First-principles data

Q: What does DFT-PBEsol give for monoclinic ScTaO$_{4}$ (No. 15)?
A: The total energy with respect to the P-4m2 structure is -73.28 meV per atom.

Task: estimate the DFT-PBE result for Li2HfWO6 (C2) (-0.8% uniaxial strain along [001]).
Answer: longest O bond length in the first coordination shell 2.171 Å and mean lateral strain ε$_{lat}$ -0.047 %

Task: estimate the DFT-PBE result for GeSi3O8 (Immm).
Answer: volume 8.5 Å³ per atom

Task: estimate the DFT-PBEsol result for monoclinic Sn$_{5}$Ge (No. 8) (biaxial ε$_{∥}$ = +3.6%, (010) plane).
Answer: strain energy per atom 17.16 meV per atom and mean biaxial stress (tension positive) 2.226 GPa

Task: estimate the r2SCAN+rVV10 result for orthorhombic FeP (No. 62) (in the unit cell of FeAs).
Answer: density of electronic states g(E) within roughly 0.4 eV on either side of the Fermi level 0.305 states/eV per atom and largest atomic spin magnetic moment 2.092 Bohr magnetons
Measurements on unstrained FeP (MnP type, Pnma) find an ordered moment of 0.41 μB (for Fe, double-helix order).

Q: What does PBE+U give for triclinic W$_{2}$MnO$_{6}$ (No. 1)?
A: The formation energy from the elements is -2.11 eV per atom.

Q: What does DFT-r2SCAN give for orthorhombic Ta$_{2}$NbSi$_{6}$ (No. 21)?
A: The volume is 14.5 Å³ per atom.

Task: estimate the PET-OMat-S (machine-learned potential) result for rhombohedral InFe$_{3}$O$_{6}$ (No. 146).
Answer: volume 11.2 Å³ per atom

Q: What does DFT-PBEsol give for HfZrTi2O8 (Imm2)?
A: The theoretical electronic band gap is 2.24 eV.

Q: What does PBE+D3(BJ) give for tetragonal LaB$_{2}$ (No. 139) (in the unit cell of LaC$_{2}$)?
A: The density of electronic states g(E) within roughly 0.2 eV on either side of the Fermi level is 0.418 states/eV per atom and the mean Fermi velocity ⟨v$_{F}$⟩ is 7.040 10⁵ m/s.

Task: estimate the DFT-PBEsol result for trigonal KAgBr$_{2}$ (No. 164) (biaxial ε$_{∥}$ = +1.5%, (0001) plane).
Answer: static k value 8.6

Q: What does DFT-PBE give for rhombohedral IrNi$_{3}$Si$_{4}$ (No. 146)?
A: The volume is 12.1 Å³ per atom.

Q: What does MACE-MPA-0 (machine-learned potential) give for Ba3ZrHf2O9 (P-3m1)?
A: The volume is 15.1 Å³ per atom.

Task: estimate the PET-MAD-S 1.6 (machine-learned potential) result for orthorhombic B$_{3}$N$_{2}$P (No. 44).
Answer: VRH shear modulus G 231.3 GPa and VRH-averaged elastic modulus E 532.7 GPa

Task: estimate the DFT-r2SCAN result for tetragonal GeAs$_{2}$S$_{2}$Te$_{2}$ (No. 119) (remark: doubtful).
Answer: density of electronic states g(E) within roughly 0.2 eV on either side of the Fermi level 0.280 states/eV per atom

Q: What does DFT-PBEsol give for tetragonal Sr$_{2}$TiSnO$_{6}$ (No. 87) (uniaxially strained by -0.75% along [001])?
A: The unit-cell edge length a is 5.598 Å, the c-axis lattice parameter is 7.969 Å, the mass per unit volume is 5.823 g cm⁻³, the mean distance to the closest neighbouring atom is 2.087 Å, the shortest Ti nearest-neighbour distance is 1.942 Å and the longest Ti bond length in the first coordination shell is 1.957 Å.

Task: estimate the rev-vdW-DF2 result for hexagonal TiMoTe$_{4}$ (No. 187).
Answer: unit-cell edge length a 3.622 Å, c-axis lattice parameter 13.77 Å, mass per unit volume 6.942 g cm⁻³, mean distance to the closest neighbouring atom 2.756 Å, shortest Ti nearest-neighbour distance 2.765 Å and longest Ti bond length in the first coordination shell 2.765 Å

Q: What does DFT-PBEsol give for tetragonal GeSi$_{5}$ (No. 119) (biaxial ε$_{∥}$ = -1.5%, (110) plane)?
A: The ε$_{⊥}$ (normal to the (110) plane) is 1.184 %.

Q: What does DFT-PBEsol give for cubic La$_{2}$ScTiO$_{6}$ (No. 225)?
A: The unit-cell edge length a is 7.934 Å, the mass per unit volume is 6.206 g cm⁻³ and the mean distance to the closest neighbouring atom is 2.122 Å.

Task: estimate the Buckingham (force field) result for alpha-PbO2-type TiO$_{2}$ (uniaxially strained by -0.8% along [001]).
Answer: volume 10.0 Å³ per atom
When unstrained TiO2 (P42/mnm) is measured, the volume is 10.39 Å³/atom (diffraction).

Task: estimate the DFT (LDA) result for trigonal CdZnS$_{2}$ (No. 156) (+1% equibiaxial strain in (0001), other strain components zero).
Answer: directionally averaged hole effective mass (harmonic mean) 0.383 m₀, strain energy per atom 1.824 meV per atom and mean biaxial stress (tension positive) 1.575 GPa

Q: What does DFT-PBE give for orthorhombic Ba$_{2}$FeNbO$_{6}$ (No. 38) (biaxial ε$_{∥}$ = -1%, (001) plane)?
A: The net magnetization is 0.42 μ_B/atom.

Q: What does DFT-PBEsol give for rhombohedral Sn$_{2}$SSe (No. 166)?
A: The bulk modulus K is 59 GPa.

Task: estimate the DFT-PBEsol result for perovskite EuTiO$_{3}$ (No. 221) (at 12 GPa).
Answer: largest atomic spin magnetic moment 6.483 Bohr magnetons